compound & symmetry & case & functional & remark & result & experimental value \\
\hline
Ga2PbTe4 & No. 97 & - & a fit to the RPA's screening (on r2SCAN's bands) & - & screening wave vector 1.15 Å⁻¹ & - \\
Re12Tl3Rb6Cs3Te29Se & No. 146 & - & r2SCAN+rVV10 & - & volume 36 Å³ per atom & - \\
Cu3In & Pmmn & - & r2SCAN+rVV10 & - & ΔEf 0.0 eV atom⁻¹ & - \\
Ta3CaON5 & No. 40 & - & HSE06 & - & calculated lowest direct bandgap 2.41 eV; bandgap calculated with spin–orbit coupling (SOC) 2.14 eV; crystal density 9.04 g cm⁻³; energy relative to competing phases 65 meV/atom & - \\
InMg & No. 123 & spin-orbit: if heavy & phonons alone in r2SCAN, at 300 K & - & intrinsic (phonon-limited) resistivity ρe-ph at T = 300 K (r²SCAN plus SOC correction, if any) 5.39 μΩ-cm; r2SCAN electron mean free path at 300 K, including any spin-orbit correction 15.9 nm & - \\
beta-brass (ZnCu) & - & - & r2SCAN, at 300 K with vibrations & - & r2SCAN volume at 300 K including vibrational effects 12.66 Å³ per atom & volume 12.77 Å³/atom (diffraction) \\
yttrium titanium tantalum oxide & No. 8 & - & r2SCANh & without LO-TO splitting & highest Γ-point phonon frequency 833 cm⁻¹ & - \\
K2LiAsO4 & Pbca & temperature: 300 & Boltzmann equation in PET-MAD, on a structure that the potential relaxed and DFT didn't & - & orientationally averaged κph at T = 300 K from the BTE with MLIP force constants 0.77 W m-1 K-1; lattice contribution to the thermal conductivity at 300 K, maximum over all directions (Boltzmann transport, machine-learnt potential) 0.97 W m-1 K-1; LTC in the most thermally resistive direction at 300 K from the phonon Boltzmann equation with MLIP force constants 0.62 W m-1 K-1; κL anisotropy (max/min) at 300 K from the phonon BTE with an ML potential 1.56; mean lattice contribution to the thermal conductivity at 300 K with all elements monoisotopic (Boltzmann equation, machine-learnt potential) 0.78 W m-1 K-1; mean relative phonon linewidth at 300 K (BTE, machine-learning potential) 6.20 % & - \\
Ti3Po2O10 & No. 1 & - & r2SCAN & - & net magnetization 0.0 μ_B/atom & - \\
Zn2CaAs2 & No. 164 & temperature: 600, bands: hse06, carriers: electrons, doping: 19 & strained cells' stresses (r2SCAN) & - & P-wave modulus M as provided to AMSET 120 GPa & - \\
diiron trioxide & No. 141 & element: Fe & harmonic phonons (r2SCAN+U, with PBEsol+U's Born charges) & - & softest zone-centre optic mode frequency (r²SCAN+U, negative when imaginary) 86 cm⁻¹; r2SCAN+U wavenumber of the highest optical mode at Γ excluding the non-analytical term 729 cm⁻¹; lowest phonon frequency at cell-doubling wave vectors (r2SCAN+U, negative if imaginary) 46 cm⁻¹; imaginary soft-mode frequency from r2SCAN with a Hubbard U correction (most negative value, 0 if none) 0 cm⁻¹; maximum phonon frequency (r2SCAN+U) 731 cm⁻¹; average phonon frequency (r2SCAN+U) 366 cm⁻¹ & Fe2O3 (corundum-type alpha, R-3c): highest zone-centre phonon 614 cm⁻¹ (powder, Raman) \\
Cd2BaSb2 & No. 62 & temperature: 600, bands: hse06, carriers: electrons, doping: 19 & strained cells' stresses (r2SCAN+rVV10) & - & P-wave modulus M as provided to AMSET 66 GPa & - \\
LaSbTe3 & R3m & - & HSE06 & - & calculated lowest direct bandgap 0.97 eV & - \\
Hf4AlS8 & No. 216 & - & r2SCAN+rVV10 & - & second-largest principal plasma energy ħω_p as a fraction of the largest 1; fraction of incident solar radiation absorbed by a flat surface 71 %; visible light transmittance of a film 200 nm thick 21 %; plasmonic quality factor −ε1/ε2 at 555 nm 0.00; reflectance R at λ = 555 nm 17 %; absolute reflectance anisotropy between polarizations at 555 nm 0 points & - \\
FeNaS2 & No. 122 & - & r2SCAN & - & largest local moment 3.42 μ_B; magnetic polarization J 0.00 T; energetic preference for ferromagnetism over the lowest-lying alternative ordering -503 meV per magnetic atom & - \\
Sc3AlO & Pm-3m & - & PBEsol & - & volume 16 Å³ per atom & - \\
BeRuSi & No. 43 & - & HSE06 with spin-orbit coupling where it matters, over all directions & - & average electron effective mass 1.61 m_0 & - \\
tungsten(V) oxide & No. 15 & - & r2SCAN+U & - & shear modulus G 75 GPa; E-modulus 193 GPa & - \\
Ni2ZnO4 & No. 88 & - & r2SCAN+U & - & calculated lowest direct bandgap 0.60 eV & - \\
CdBaTe2 & No. 14 & (110) slab & r2SCAN & - & E_vac − E_VBM 4.3 eV & - \\
NiW2S4F2 & P-3m1 & - & r2SCAN & - & shear modulus G 29 GPa; E-modulus 71 GPa & - \\
Ru7B3 & No. 186 & - & r2SCAN, at 300 K with vibrations & - & r2SCAN volume at 300 K including vibrational effects 11.42 Å³ per atom & volume 11.37 Å³/atom (diffraction) \\
epsilon-VO(PO4) & Cc & - & r2SCAN & - & K0 58 GPa & - \\
Tc3Y2Si & No. 194 & - & r2SCAN+rVV10 & - & shear modulus G 53 GPa; E-modulus 145 GPa & - \\